DFT results

formula  symmetry  system  observed  theory  remark  result
trigonal Sn4PtS2Se8  P-3m1, no. 164  at 6 GPa  -  PBE+D3(BJ)  -  atomic volume 21 Å³/atom
InAgO  C2/m  -  -  GGA-PBE  -  DOS within ~0.4 eV of E_F 0.105 states/eV per atom
hexagonal WMoSe4  P-6m2, no. 187  -2.25% uniaxial strain along [0001]  Mo0.5W0.5Se2 (monolayer, P63/mmc): optical gap 1.63 eV (monolayer, 12 K, photoluminescence)  PBE0@PBE  -  calculated electronic band gap 1.7 eV
Na2Mn3VO8  R-3m  -  -  WC  -  DOS within ~0.4 eV of E_F 0.467 states/eV per atom; spin polarisation near the Fermi level 14.00 %; max. atomic spin moment m_s 2.490 Bohr magnetons
15R-SiC  -  +2.25% shear strain between [0001] and [11-20]  unstrained SiC (phase not stated): hole mass 1 m_e (mean value)  GFN1-xTB (tight binding)  -  harmonic mean of the directional hole effective masses 0.949 mₑ
trigonal PtTa4C4Sn  P3m1, no. 156  at 4.5 GPa  -  LAK  -  calculated electronic band gap 0.0 eV
cubic HfO2  -  -  HfO2 (phase not stated): formation enthalpy -1140 kJ/mol (293 K)  SCAN  -  ΔE_f -3.8 eV/atom
cubic SrTiO3  Pm-3m  +1.5% uniaxial strain along [111]  -  rev-vdW-DF2  doubtful  lowest optical-branch frequency at the BZ center (negative for an imaginary mode) -143.9 cm-1
KYCu2O4  Amm2  -  -  GGA-PBE  doubtful  net spin moment 0.0 μB/atom
Cr3NbN4  P4/mmm  on the lattice of Ti3NbN4  -  GGA-PBE  -  avg. NN distance at the Cr site (6 neighbors) 2.142 Å
HfTiSe2Te2  -  nanosheet, +2.4% uniaxial strain in its plane, at right angles to a shortest lattice vector, other dimensions held  -  GGA-PBE  -  DOS within ~0.2 eV of E_F 0.251 states/eV per atom; energy difference ΔE with respect to the unstrained lattice 4.060 meV per atom; σ_2D (uniaxial, tensile positive) 1.261 N/m
CsCl-type NiAl  -  +1% uniaxial strain along [111]  unstrained NiAl (Pm-3m): volume 11.96 Å³/atom (diffraction)  GGA-PBE  -  atomic volume 12 Å³/atom